With PBE+D3(BJ), we obtain for a substitutional chlorine impurity at the selenium site in Mo2S3Se (P-3m1, trigonal) (1 of 6 replaced) a calculated maximum gap around the Fermi energy of 0.407 eV and a calculated ε(lowest unoccupied) − ε(highest occupied) of 0.000 eV. In the lab, Mo2S3Se (alloy, P63/mmc) shows an optical gap of 1.79 eV (1 layer, photoluminescence).
Calculations on C substituting for N (next to 2 In, 1 Sc and 3 Y) in Y2Sc2InN5 (C2/m) (1 in 15) with HSE06+D3(BJ)-ATM (remark: doubtful) yield a calculated maximum gap around the Fermi energy of 0.842 eV, a total magnetic moment per cell of 1 μ_B and a maximum spin magnetic moment on a single atom of 0.418 μ_B.
With rigid-ion Morse (force field), we obtain for the (110) surface of ZrTiO4 (Pmc21) (10.7 Å film) an E_surf of 0.83 J/m².
Calculations on Ba2RuSnO6 (Fm-3m, cubic) with SevenNet-0 (machine-learned potential) yield a VRH shear modulus G of 63.46 GPa, an E_Hill of 165.0 GPa, a frequency of the highest optical mode at Γ in the computed cell of 689.1 cm⁻¹, a νH of 0.300, a polycrystalline P-wave velocity of 5.678 km/s and an isotropic aggregate VS of 3.034 km/s.
Calculations on a (100)-oriented TlSe-type TlInS2 surface (I4/mcm, tetragonal) (7.7-Å-thick slab) with r2SCAN yield an IP of 6.33 eV.
Calculations on Al3PAs2 (P3m1, trigonal) with HSEsol yield a calculated smallest direct gap of 2.814 eV.
Calculations on BaFe2S4 (I4/m, tetragonal) with LDA yield a calculated bandgap energy of 0.00 eV.
With LDA, we obtain for neutral antisite chromium on the boron sublattice in orthorhombic CrB (supercell of 24 atoms, under chromium-rich conditions) (remark: doubtful: it includes the strain energy of another functional's geometry) an energy of formation of 2.99 eV.